Computed values

orthorhombic ScGaTe₃ (Pnma)
functional: r2SCAN
compression modulus: 24 GPa

monoclinic Y₂MgZrO₆ (P2₁/c)
functional: r2SCANh
E_form: -3.65 eV/atom

rhombohedral Sr₂CuO₂Cl (R3̄m)
functional: r2SCAN
shear modulus: 21 GPa
Young's modulus of elasticity: 55 GPa

triclinic KMnS₂ (P1̄)
functional: r2SCANh
net magnetic moment μ: 0.00 μB per atom

triclinic PbCd₁₅Ge₁₆N₃₂ (P1)
functional: r2SCANh
calculated SOC-corrected band gap: 1.25 eV
theoretical density: 6.92 g cm⁻³
E_compound − E_competing phases: 27 meV atom⁻¹

RbHf2NbN4 (P63mc)
functional: r2SCAN
shear modulus: 95 GPa
Young's modulus of elasticity: 239 GPa

tetragonal Rh₂ZnTe (P4/nmm)
functional: r2SCAN
shear modulus: 24 GPa
Young's modulus of elasticity: 61 GPa

monoclinic Na₂GaRhSe₄ (P2/m)
functional: HSE06
net magnetic moment μ: 0.00 μB per atom

monoclinic SrCa₂Pb₄S₇ (C2/m)
functional: DD-RSH-CAM with spin-orbit coupling
calculated minimum direct energy gap less the fundamental gap with the dielectric-dependent range-separated hybrid DD-RSH-CAM: 0.06 eV

FeCoAl2 (I4/mmm)
functional: r2SCAN
shear modulus: 111 GPa
Young's modulus of elasticity: 269 GPa

Zr2TeO6 (P21/c)
functional: HSEsol
volume: 12.3 A^3/atom

orthorhombic KLaF₄ (Pnma)
functional: HSE06
calculated smallest direct band-gap energy E_g,dir: 9.41 eV

Sr2Pt8As (Amm2)
functional: r2SCAN
compression modulus: 155 GPa

rhombohedral BaGe(BO₃)₂ (R3̄c), (011̄8)-oriented surface
functional: r2SCAN+rVV10
EA (semi-local DFT): 2.00 eV
semilocal ionisation potential IP = E_vac − E_V: 6.99 eV

orthorhombic RhTaO₄ (Cmmm)
functional: r2SCAN
net magnetic moment μ: 0.00 μB per atom

monoclinic VO₂ (C2/m)
functional: r2SCAN+U
volume: 12.0 A^3/atom
expt.: VO2 (P21/c): volume 9.84 Å³/atom (diffraction)

Nb3WOs (R-3m), (10-17) surface
functional: r2SCAN
workfunction: 4.23 eV

monoclinic BiNb₂SbO₈ (P2₁)
functional: r2SCAN
E_form: -2.31 eV/atom

tetragonal Ba₂Si₂Te (I4̄2d)
functional: r2SCAN
volume: 39.9 A^3/atom

andalusite (Al₂SiO₅)
functional: r2SCAN
theoretical density: 3.15 g cm⁻³
E_compound − E_competing phases: -4 meV atom⁻¹
cohesive energy E_c: 6.46 eV/atom
expt.: density 3.2 g/cm³ (andalusite)

cubic TiWCo₆ (Fm3̄m)
functional: r2SCAN
E_form: -0.01 eV/atom

La2TeO6 (P1)
functional: derived from HSE06, and from the study of self-trapping (r2SCAN, with the carrier's self-interaction removed), with any spin-orbit correction
calculated E_g (incl. any SOC shift) − small electron polaron level depth: 2.07 eV

AgTiO₂F perovskite, (213)-oriented surface
functional: r2SCAN
remark: perhaps lowered by a distortion
γ_surf: 0.57 J/m2

hexagonal NaScMg₂Hf₂ (P6̄m2)
functional: r2SCAN+rVV10
remark: the magnetic order is undecided
net magnetic moment μ: 0.06 μB per atom

cubic Li₇Ni₈CuBi₈ (Fm3̄m)
functional: r2SCAN+rVV10
compression modulus: 57 GPa

rhombohedral Ca₂SnGeTe₄ (R3̄m)
functional: HSE06
calculated smallest direct band-gap energy E_g,dir: 1.59 eV
calculated SOC-corrected band gap: 1.45 eV

monoclinic MgZnSi₂N₄ (P2₁), F-on-N substitution (F_N)
functional: the study of a defect in HSE06 (with r2SCAN's lattice and size correction)
fluorine donor binding energy below the conduction band edge with the HSE06 hybrid functional: 2.10 eV
HSE06 defect acceptor level above the VBM: 4.87 eV
HSE06 trap depth of the deepest defect level, relative to the nearest band edge: 2.10 eV

BeSi2C2 (P3m1), (10-11) surface
functional: r2SCAN
γ_surf: 2.00 J/m2

cubic InN (Pm3̄n), (110)-oriented surface
functional: r2SCAN+rVV10
EA (semi-local DFT): 5.12 eV
semilocal ionisation potential IP = E_vac − E_V: 5.29 eV
expt.: InN (P63mc): electron affinity 5.8 eV (approximate)

orthorhombic Mg₂SeS (Pmc2₁), Li-on-Mg substitution (Li_Mg)
functional: r2SCAN, against HSE06's band edges
energy separation between the deepest defect level and the nearest band edge: 1.38 eV
depth of the impurity acceptor level above the top of the valence band: 1.38 eV

orthorhombic PaSiSe (Pnma)
functional: r2SCAN
shear modulus: 54 GPa
Young's modulus of elasticity: 137 GPa

Zr4AlPb2N2 (R3m)
functional: r2SCAN
compression modulus: 64 GPa